- Hf2Pd in I4/mmm, No. 139, +0.5% (001) biaxial strain: DFT-PBE volume 20 Å³/atom [expt.: unstrained Hf2Pd (I4/mmm): volume = 19.48 Å³/atom (diffraction)]
- ZnTe, pressurized to 3 GPa: PBEsol on HSE06 bands+SOC electron mobility at 300 K (mean over directions) 1574 cm²/(V s), hole mobility at 300 K (mean over directions) 218.2 cm²/(V s) [expt.: ZnTe (F-43m): hole mobility = 0.01 m²/(V s) (300 K, p-type); ZnTe (zincblende, F-43m) at ambient pressure: electron mobility = 340 cm²/(V s) (300 K)]